Calculated properties

B3LYP predicts that Fe2B2O5 [P-1] has a spin moment of iron of 3.41 μ_B.
optB86b-vdW predicts that zinc-blende AlP [F-43m] has a K0 of 85 GPa. In experiments on AlP (F-43m), the bulk modulus is 95 GPa.
OFR2 gives vysotskite (palladium sulfide) a heat of formation of -0.44 eV/atom. Measurements on it find a formation enthalpy of -18 kcal/mol (298 K).
LAK predicts that B2 ruthenium aluminide has an isotropic shear modulus of 109 GPa, a tensile modulus (isotropic) of 277 GPa, an isotropic transverse contraction ratio of 0.277, an elastic modulus C11 of 326 GPa, an elastic modulus C12 of 147 GPa and an elastic modulus C13 of 147 GPa. Measurements on RuAl (Pm-3m) find a shear modulus of 106 GPa (polycrystal, experimental column of Table 8), a Young's modulus of 267 GPa (B2) and a Poisson's ratio of 0.28 (polycrystal, experimental column of Table 8).
DFT (r2SCAN) predicts that CsOH (cesium hydroxide) [Cmc21, #36] has a computed band gap of 4.51 eV.
vdW-DF3-opt2 gives L12 TmPt3 a heat of formation of -1.11 eV/atom. In the lab, it shows a formation enthalpy of -364 kJ/mol (give or take 0.022, by direct synthesis calorimetry).
rVV10 gives cotunnite (lead chloride) [Pnma, #62] a unit cell dimension a of 7.642 angstrom, a unit cell dimension b of 4.565 angstrom and a lattice parameter c of 9.163 angstrom. In the lab, it shows a = 7.605 Å (compiled crystal data, on the paper's own axes).
r2SCAN+rVV10 gives Ag (silver) [Fm-3m, #225] a longitudinal wave velocity vl of 3.84 km s⁻¹, a transverse elastic wave velocity of 1.75 km s⁻¹ and a TD of 225 K. In the lab, it shows a longitudinal speed of sound of 3.7 km/s, a transverse speed of sound of 1600 m/s and a Debye temperature of 220 K (fcc).